Calculated properties

With r2SCAN+rVV10, we obtain for ScSn6Te8 (0001) (R-3) a work function of 5.23 eV.

With r²SCAN, we obtain for α-tungsten monoboride (110) a surface energy of 2.49 J/m².

With r²SCAN, we obtain for La2Fe2Co15 (R-3m) a largest atomic moment of 2.94 μB, a magnetisation of 1.41 T, a size of the spin polarisation at Fermi level of 58 % and a lead of parallel spins over the best other order of 118 meV per magnetic atom.

Calculations on Cs2NaSbCl6 double perovskite (Fm-3m) with r2SCAN+rVV10 yield a bulk modulus of 24 GPa.

With r2SCAN+D4, we obtain for Rh2Cu (P-3m1) a bulk modulus of 244 GPa.

With r2SCAN+rVV10, we obtain for 1T-HfSe2 (P-3m1) a shear modulus of 25 GPa and a Young's modulus of 61 GPa.

Calculations on La4Sb3 (I-43d) with r²SCAN yield a volume of 32.9 Å³ per atom. Experimentally, La4Sb3 (I-43d) has a volume of 32.08 Å³/atom (diffraction).

Calculations on LiMg6GaO8 (Fm-3m) with HSE yield a computed band gap of 6.28 eV.

Calculations on lithium tantalate (021) (Pnma) with r²SCAN yield a surface energy of 0.81 J/m².

Calculations on ordered Ta0.5Nb0.5 (Cmmm) with r2SCAN+rVV10 yield a computed band gap of 0.00 eV.

With r²SCAN, we obtain for a neutral Cu vacancy in Pt2CuIn (P4/mmm) (Cu-rich) a formation energy of 0.87 eV.

Calculations on Mo3Co3N (Fd-3m) with GGA-PBEsol yield a volume of 11.4 Å³ per atom.

Calculations on N in an interstitial position in ordered AgGaSe1.5S0.5 (C2) with the study of a defect (r2SCAN, against HSE06's band edges) yield a defect's formation energy in mid-gap, under the growth that favours it of 3.43 eV and an interstitial's formation energy in mid-gap, from its element of 2.40 eV.

Calculations on NiRh3Cd2 (R-3m) with r²SCAN yield a volume of 15.5 Å³ per atom.

Calculations on WTe3O12 (001) (P-1) with the study of adsorption in HSE06 (starting from r2SCAN's structures) yield an adsorption energy of OH by HSE06 of 1.92 eV.

With r2SCAN+U, we obtain for Fe2GeO5 (P-1) a net magnetic moment of 0.00 μB per atom.